Simulation summary

orthorhombic GeSi$_2$ (Imm2) (external pressure of 1 GPa) was studied in r²SCANh, where its calculated minimum vertical band gap equals 1.738 eV.
Within PBE, tetragonal Pb$_2$TiSnO$_6$ (P4/mmm) (remark: doubtful) is found to have a conduction-band effective mass of 0.76 m_e.
trigonal Mg$_2$ZnO$_3$ (P$\bar{3}$m1) ((0001) biaxial strain, ε = -0.75%) was studied in PBEsol (remark: without LO-TO splitting), where its highest optical phonon frequency at Γ equals 623 cm^-1.
Within LDA, Sn4S5Se3 (P3m1) (+1% biaxial strain in the (0001) plane) is found to have a calculated bandgap energy of 0.22 eV. When unstrained SnS1.25Se0.75 (alloy, P-3m1) is measured, the optical gap is 1.71 eV (300 K, piezoreflectance).
Within MACE-MPA-0 (machine-learned potential), orthorhombic Li$_2$MnSiO$_4$ (Fmm2) ((100) biaxial strain, ε = -0.5%) is found to have a strain energy of 0.226 meV atom⁻¹ and a mean in-plane stress (negative in compression) of -0.673 GPa.
Within LDA, hexagonal BN ((0001) biaxial strain, ε = +1%) is found to have a conduction-band effective mass of 0.50 m_e.
trigonal W$_4$S$_3$Se$_5$ (P3m1) (ordered P3m1 structure with 30% unlike-atom pairs) was studied in PBE+D3(BJ), where its formation energy from the elements equals -0.69 eV per atom.
cubic PdNi$_3$ (Fm$\bar{3}$m) was studied in MEAM (force field), where its wavenumber of the lowest-lying optical phonon at the Brillouin zone centre (negative if imaginary) equals 212.7 cm^-1.
Within MACE-MPA-0 (machine-learned potential), orthorhombic barium strontium hafnium oxide BaSrHf2O6 (Cmmm) (-0.75% uniaxial strain along [100]) is found to have a strain energy of 0.620 meV atom⁻¹ and a σ$_{uniaxial}$ (tensile > 0) of -1.828 GPa.
rhombohedral ZrSiC$_2$ (R3m) was studied in rSCAN, where its formation energy from the elements equals -0.10 eV per atom.
Within PBEsol, tetragonal Sr$_2$ZrRuO$_6$ (I4/m) (+4.5% (001) biaxial strain, out-of-plane dimension fixed) is found to have a net magnetization of 0.20 μB/atom.
cubic LaAlO3 (Pm-3m) (+1.5% shear strain between [110] and [001]) was studied in optB88-vdW, where its calculated minimum vertical band gap equals 3.480 eV. In the lab, unstrained LaAlO3 (R-3c) shows a band gap of 5.6 eV (single crystal, optical measurement).
Ga2Al2N3P (Pm) was studied in PBEsol+D3 (remark: doubtful: it includes the strain energy of another functional's geometry), where its formation energy from the elements equals -0.68 eV per atom.
Within PBEsol, rhombohedral KLaNBr (R3m) (remark: without LO-TO splitting) is found to have a highest optical phonon frequency at Γ of 370 cm^-1.
half-Heusler HfNiSi (uniaxially strained by +2.25% along [001]) was studied in PET-OMat-S (machine-learned potential), where its average volume per atom equals 16.2 Å3/atom.
Within PBE, hexagonal La$_2$Al$_2$I (P6$_3$/mmc) is found to have a calculated bandgap energy of 0.00 eV.
Within PBE+D3(BJ), trigonal SnReS$_2$Se$_2$ (P3m1) is found to have a volumetric mass density of 6.982 g/cc, a nearest-neighbor distance averaged over all atoms of 2.547 angstrom, an a-axis lattice constant of 3.490 angstrom, a c of 11.88 angstrom and an average Sn-site bond length (6 nearest neighbors) of 2.642 angstrom.
Within PBE, monoclinic ZrSi$_5$N$_8$ (Pm) (-2.4% (100) biaxial strain, out-of-plane dimension fixed) is found to have a strain energy of 20.16 meV atom⁻¹ and a mean in-plane stress (negative in compression) of -11.80 GPa.
Within PBE, hexagonal TaNb$_2$Fe$_9$ (P6$_3$mc) is found to have a max. atomic spin moment m$_s$ of 2.640 Bohr magnetons.
Mn2PCl (P3m1) was studied in PBEsol (remark: not the ground state), where its net magnetization equals 1.51 μB/atom.
PtNi4CuAl6 (Pm) (+1.5% uniaxial strain along [010]) was studied in PET-OMat-S (machine-learned potential), where its average volume per atom equals 12.7 Å3/atom.
Within PBEsol, cubic W$_3$Ni (Pm$\bar{3}$m) is found to have a formation energy from the elements of 0.18 eV per atom.
A freestanding sheet of ZrSnSe$_4$ was studied in PBE, where its wavenumber of the lowest-lying optical phonon at the Brillouin zone centre (negative if imaginary) equals 15.93 cm^-1.
Within PBE, orthorhombic RuCoIrPtSi$_8$ (Pmm2) (+2.4% (001) biaxial strain, out-of-plane dimension fixed) is found to have a calculated bandgap energy of 0.00 eV.
rhombohedral Th$_2$Co$_{17}$ (R$\bar{3}$m) was studied in PBEsol, where its DOS within ~0.4 eV of E$_F$ equals 1.228 states/eV per atom, its spin polarization P close to the Fermi level equals -57.90 % and its max. atomic spin moment m$_s$ equals 1.608 Bohr magnetons.
Within PET-OMat-S (machine-learned potential), ZrSiN2 (Pmmn) (remark: without LO-TO splitting) is found to have a highest optical phonon frequency at Γ of 734 cm^-1.
Within GLLB-SC, tetragonal W$_3$MoO$_{12}$ (P4mm) (external pressure of 16 GPa) is found to have a calculated bandgap energy of 1.92 eV.
Within PET-OMAD-S (machine-learned potential), orthorhombic Ta2NbMoP4 (Pmm2, orthorhombic) is found to have a wavenumber of the lowest-lying optical phonon at the Brillouin zone centre (negative if imaginary) of 110.8 cm^-1.
Within PBE, monoclinic Ta$_5$TiC$_2$N$_4$ (Cm) is found to have a formation energy from the elements of -0.90 eV per atom.
CoPtAl2 (Fm-3m) was studied in MACE-MPA-0 (machine-learned potential), where its longitudinal sound velocity v$_l$ (polycrystalline) equals 4.976 km/s, its isotropic aggregate V$_S$ equals 2.082 km/s and its elastic Debye temperature θ$_D$ equals 297.4 K.
GdTaO4 (P2/c) (+1% biaxial strain in the (001) plane) was studied in PBEsol, where its maximum first-shell O–neighbour separation r$_{max}$ equals 1.994 angstrom and its (001) out-of-plane strain equals -0.706 %.
trigonal WVS3Se (P3m1, trigonal) was studied in PBE+D3(BJ), where its a-axis lattice constant equals 3.177 angstrom, its c equals 12.10 angstrom, its volumetric mass density equals 6.434 g/cc and its nearest-neighbor distance averaged over all atoms equals 2.393 angstrom.